DFT results

Na2BiInSe4 (space group P2/m, No. 10), neutral Bi-on-Na antisite defect (Bi_Na) (site 1 of 2), 32-atom supercell / HSE06 / calculated widest gap near the Fermi level 0.984 eV
SrTiSn3(11-20) surface (space group P63/mmc, No. 194), film thickness 10.4 Å / HSE06 / work function 4.12 eV
ordered CsFeI0.5Br2.5 (space group Cm, No. 8) / PBEsol / volume 35.2 Å³ per atom
Na2IrO4 (space group C2/m, No. 12) / PBEsol / formation energy -1.17 eV per atom
K2RuBr6 (space group C2/m) / r²SCAN+D3(BJ) / formation energy -1.33 eV per atom
gamma′-TiCo3(311) surface, film thickness 5.3 Å / MEAM (force field) / surface energy 2.68 J/m²
Mn2Ga2Si, (0001) film, about 10 Å thick (on the ordered crystal's own axes), with Pb for the outermost Ga / SOGGA / density of states within about 0.2 eV of the Fermi level 0.548 states/eV per atom / spin polarisation near the Fermi level 0.37 % / largest spin moment on one atom 2.017 μB
CaPbSn2S4 (space group Imma, No. 74) / MACE-MPA-0 (machine-learned potential) / volume 25.6 Å³ per atom
Y3Zn4Al7 (space group P-1, No. 2), neutral vacant Zn site (Va_Zn) (9-fold site), 28 atoms per supercell, pure elements as reference / PET-OMat-S (machine-learned potential) / formation energy 1.10 eV
Zn2SiO4 (space group I-42d), Se substituting for Zn, 1 in 12 / HSE06 / calculated widest gap near the Fermi level 2.957 eV / calculated gap between filled and empty levels 2.957 eV; vs experimental value: undoped Zn2SiO4 (willemite, R-3): band gap 5.4 eV
barium magnesium tetrafluoride (BaMgF4) (space group Cmc21, No. 36) / HSE06 / volume 14.8 Å³ per atom; vs experimental value: volume 14.44 Å³/atom (100 K, diffraction)
ScRu2CoGa4 (space group R-3m, No. 166) / r²SCAN / calculated band gap 0.00 eV
ZrPd2Ag (space group P4/mmm, No. 123) / PBEsol / density of states within about 0.2 eV of the Fermi level 0.379 states/eV per atom / mean Fermi velocity 5.236 10⁵ m/s / shear modulus (Hill average) 51.38 GPa / Young's modulus (Hill average) 139.2 GPa / elastic constant C11 198.3 GPa / elastic constant C12 170.5 GPa
Mg6ZnIn2(10-10) surface (space group P-62m, No. 189), film thickness 7.0 Å / HSE06 / calculated band gap 0.00 eV
Ga6Al4AsN3P6 (space group C2, No. 5) / r²SCAN / density 4.005 g/cm³ / mean distance to the nearest neighbour 2.149 Å / lattice constant a 5.194 Å / lattice constant b 25.49 Å / lattice constant c 5.192 Å / β of the conventional cell 90.60 °
Pt5Cu2Ga (space group Pbam), Pd substituting for Cu, 1 in 8 / r²SCAN / density of states within about 0.4 eV of the Fermi level 0.611 states/eV per atom
ordered Ga0.25Al0.75P0.75Sb0.25 (space group P3m1, No. 156), neutral vacant Al site (Va_Al) (next to 4 P), 32-atom supercell / HSE06 (remark: doubtful: the run may have ended in a false, metastable or unconverged electronic or spin state) / calculated widest gap near the Fermi level 0.748 eV / net spin moment of the cell 0.500 μB / largest spin moment on one atom 0.094 μB
CaMg2La (space group Fm-3m, No. 225), Sc dopant on a Ca site (Sc_Ca), 1/8 substitution / r²SCAN / density of states within about 0.4 eV of the Fermi level 0.871 states/eV per atom
La6Bi2AsTe3 (space group P-1, No. 2), neutral vacant Te site (Va_Te) (site 2 of 2), 36-atom supercell / r²SCAN / mean outward shift of the defect site's first shell of neighbours -0.006 Å / largest shift of a host atom 0.040 Å
EuIr2Si2 (space group I4/mmm) / r²SCAN / density of states within about 0.2 eV of the Fermi level 0.590 states/eV per atom / spin polarisation near the Fermi level 51.34 % / largest spin moment on one atom 6.371 μB
ThPbI6 (space group P-31c), S substituting for I, 1 in 24 / r²SCAN / lattice constant a 7.695 Å / lattice constant c 14.20 Å / mean distance from the doped site to its 2 nearest neighbours 2.615 Å / change in volume per atom -2.059 %
Cs2PoAt6 (space group Fm-3m, No. 225), Te dopant on a Po site (Te_Po), 1/4 substitution / r²SCAN / calculated widest gap near the Fermi level 1.067 eV / calculated gap between filled and empty levels 1.067 eV
CaSe2O5 (space group C2/c), (001) surface, 5.4 Å film / r²SCAN+D3(BJ) / surface energy 0.36 J/m²
MoAl4 (space group I4/m, No. 87) / HISS / density of states within about 0.2 eV of the Fermi level 0.398 states/eV per atom